{"formula": "Mg4Zn4S5Se3", "sg": "P3m1", "case": "neutral Zn vacancy (site 1 of 4), 48-atom cell", "xc": "HSE06 hybrid DFT", "calculated largest E_g near the Fermi energy [eV]": 2.374, "calculated electronic gap between occupied and empty levels [eV]": 0.060, "total spin magnetic moment of the cell [Bohr magnetons]": 2, "maximum spin magnetic moment on a single atom [Bohr magnetons]": 0.327}
{"formula": "Hf2ZrSn2Se10", "sg": "P-1", "case": "S substituting for Se (next to 1 Hf and 2 Sn), 1 in 20", "xc": "HSE12s+SOC", "calculated largest E_g near the Fermi energy [eV]": 0.390, "calculated electronic gap between occupied and empty levels [eV]": 0.390}
{"formula": "Al3In2PSb4", "sg": "Imm2", "case": "Ge_{Sb} (site 2 of 4), 1/20 substitution", "xc": "DFT (PBEsol)", "calculated largest E_g near the Fermi energy [eV]": 0.243, "calculated electronic gap between occupied and empty levels [eV]": 0.000}
{"formula": "CaTiGeO5", "sg": "C2/c", "case": "S substituting for O (next to 1 Ge), 1 in 20", "xc": "HISS", "remark": "doubtful: the cell isn't fully relaxed", "calculated largest E_g near the Fermi energy [eV]": 4.890, "calculated electronic gap between occupied and empty levels [eV]": 4.890}
{"formula": "zinc orthotitanate (Zn2TiO4)", "sg": "Imma", "xc": "DFT (PBEsol)", "calculated largest E_g near the Fermi energy [eV]": 1.457, "calculated electronic gap between occupied and empty levels [eV]": 1.457, "experimental value": "Zn2TiO4 (cubic inverse spinel, Fd-3m): optical gap 3.56 eV (direct Tauc plot, phase assigned within multiphase powder, diffuse reflectance Tauc plot)"}
{"formula": "Cs2InCl5", "sg": "I4mm", "xc": "HSE06 hybrid DFT", "calculated largest E_g near the Fermi energy [eV]": 4.966, "calculated electronic gap between occupied and empty levels [eV]": 4.966}
{"formula": "ZnCd3Se2Te2", "sg": "Amm2", "case": "Cd_{Te}^×, calculated in a cell of 32 atoms", "xc": "HISS", "calculated largest E_g near the Fermi energy [eV]": 1.203, "calculated electronic gap between occupied and empty levels [eV]": 1.203}
{"formula": "ZnMgSeTe", "sg": "R3m", "case": "As_{Se}, 1/7 substitution", "xc": "WC", "calculated largest E_g near the Fermi energy [eV]": 1.667, "calculated electronic gap between occupied and empty levels [eV]": 0.000}
{"formula": "Zn4HgMgS6", "sg": "P3m1", "case": "Vac_{S}^× (site 2 of 6), calculated in a cell of 36 atoms", "xc": "revPBE0", "calculated largest E_g near the Fermi energy [eV]": 2.687, "calculated electronic gap between occupied and empty levels [eV]": 2.687}
{"formula": "Ag2BaTe2", "sg": "Pnma", "case": "Sb_{Te} (site 2 of 2), 1/16 substitution", "xc": "DFT (PBEsol)", "calculated largest E_g near the Fermi energy [eV]": 0.553, "calculated electronic gap between occupied and empty levels [eV]": 0.000}
{"formula": "Al3Ga3P4As2", "sg": "Pm", "xc": "r2SCAN+D3(BJ)", "calculated largest E_g near the Fermi energy [eV]": 1.777, "calculated electronic gap between occupied and empty levels [eV]": 1.777}
{"formula": "GeSi13", "sg": "P1", "case": "Ge_{Si}^× (site 4 of 7), calculated in a cell of 42 atoms", "xc": "HSE06 hybrid DFT", "calculated largest E_g near the Fermi energy [eV]": 1.131, "calculated electronic gap between occupied and empty levels [eV]": 1.131}
{"formula": "AlRhZrMg", "sg": "F-43m", "case": "Cd_{Al}, 1/8 substitution", "xc": "HSE06 hybrid DFT", "calculated largest E_g near the Fermi energy [eV]": 0.747, "calculated electronic gap between occupied and empty levels [eV]": 0.000}
{"formula": "WAl3Sc3O12", "sg": "R3", "case": "O_{i}^×, calculated in a cell of 38 atoms", "xc": "PBE0", "calculated largest E_g near the Fermi energy [eV]": 2.173, "calculated electronic gap between occupied and empty levels [eV]": 0.000, "total spin magnetic moment of the cell [Bohr magnetons]": 2, "maximum spin magnetic moment on a single atom [Bohr magnetons]": 0.805}
{"formula": "orthorhombic barium disilicide", "xc": "optB88-vdW", "calculated largest E_g near the Fermi energy [eV]": 0.803, "calculated electronic gap between occupied and empty levels [eV]": 0.803, "experimental value": "band gap 1.24 eV (diffuse reflectance)"}
{"formula": "RuLaBa2O6", "sg": "P-1", "case": "La_{Ba}^×, calculated in a cell of 30 atoms", "xc": "HSE06 hybrid DFT", "remark": "not the ground state; doubtful", "calculated largest E_g near the Fermi energy [eV]": 0.928}